rhombohedral AlBiFe2O6 (aluminum bismuth iron oxide) [#146], in the unit cell of TiBiFe2O6 by DFT (PBEsol) → largest spin moment on one atom 3.693 μB
orthorhombic Mg2VMn2O8 (magnesium vanadium manganese oxide) [#31] by PBE+U → largest spin moment on one atom 3.140 μB
AlTiO3 [P3m1] by DFT (PBE) → largest spin moment on one atom 1.004 μB
tetragonal GdTl9Te6 (gadolinium thallium telluride) [#87] by PBE+U → largest spin moment on one atom 6.890 μB
rhombohedral CuNi5O8 (copper nickel oxide) [#166] by DFT (r2SCAN) → largest spin moment on one atom 1.750 μB
cubic cobalt rhodite [#227], at 6 GPa by PW91 → largest spin moment on one atom 2.415 μB; vs observed: CoRh2O4 (cubic spinel, Fd-3m) at ambient pressure: ordered moment 3.11 μB (for Co, 4 K, neutron powder diffraction)
tetragonal La2FeScO6 (lanthanum iron scandium oxide) [#123], at 5 GPa by hybrid DFT (HSE06) (remark: doubtful) → largest spin moment on one atom 2.573 μB
orthorhombic intermetallic FeNi2Pb2 [#62] by DFT (PBE) → largest spin moment on one atom 2.460 μB
monoclinic LiTiV2O6 (lithium titanium vanadium oxide) [#8], -2.4% (100) biaxial strain, out-of-plane dimension fixed by DFT (PBEsol) → largest spin moment on one atom 1.357 μB, energy relative to the unstrained cell 6.140 meV/atom, mean in-plane stress, positive in tension -4.632 GPa
cubic Nb3CrCo2B (niobium chromium cobalt boride) [#227] by DFT (PBE) → largest spin moment on one atom 0.010 μB
CoInMnO4 [C2/c] by PBE+U → largest spin moment on one atom 3.900 μB
MnCdCl4, sheet by vdW-DF → largest spin moment on one atom 4.669 μB